Simulation summary

AgAuAl2O4 (P-6m2), neutral Ag-on-Al antisite, 32-atom cell, from the pure elements by SOGGA → E_f 8.6 eV
Fe₃Ni₄Ga (I4/mmm, tetragonal), (100)-oriented surface, slab thickness = 7.1 Å by DFT-r2SCAN → magnetic moment per atom 1.4 μ_B/atom
B20 RuGe (P213) by DFT-HSE06 → computed energy band gap 0.6 eV; vs observed: band gap 0.15 eV (B20 cubic, ceramic, electrical resistivity)
YBiO₃ (R3̄, rhombohedral) by DFT-HSE06 → average volume per atom 15 Å³ per atom
Rb₂PdN₂O₄Cl₂ (Cmce, orthorhombic), (001)-oriented surface, slab thickness = 11.6 Å by DFT-HSE06 → average nearest-neighbor distance 1.822 Å, film thickness measured between the outermost atomic centers 11.24 Å, minimum distance between any two atoms 1.222 Å
Nb₂Co, (101)-oriented film, thickness ≈ 10 Å, Fe substituted for the outermost Co by SG4 → workfunction 4.1 eV
CoBiAsO5 (P-1), Sb substituting for Bi, 1 in 4 by DFT-r2SCAN → length of lattice vector a 5.237 Å, b-axis length 6.833 Å, c-axis lattice parameter 6.815 Å, average distance from the impurity site to the 5 nearest atoms 2.188 Å, per-atom volume change ΔV/V_0 -0.755 %
TiRu₃RhAl₃ (P4mm, tetragonal) by SG4 → computed energy band gap 0.0 eV
RhPt2CuAl8 (P422), Ag substituting for Pt (next to 8 Al and 2 Cu), 1 in 4 by BEEF-vdW (remark: doubtful: it includes the strain energy of another functional's geometry) → substitutional energy 2.5 eV
In₂AlTe₃ (C2/m, monoclinic) by HSE06+D3 → computed energy band gap 1.8 eV
stannite copper zinc germanium selenide, Nb_Cu, sublattice concentration 1/8 by DFT-r2SCAN → substitutional energy 1.4 eV
Pd6SnBi2 (Cm), As substituting for Sn, 1 in 4 by r2SCAN+D3(BJ) → D(E) averaged from about 0.4 eV below to about 0.4 eV above E_F 0.357 states/eV per atom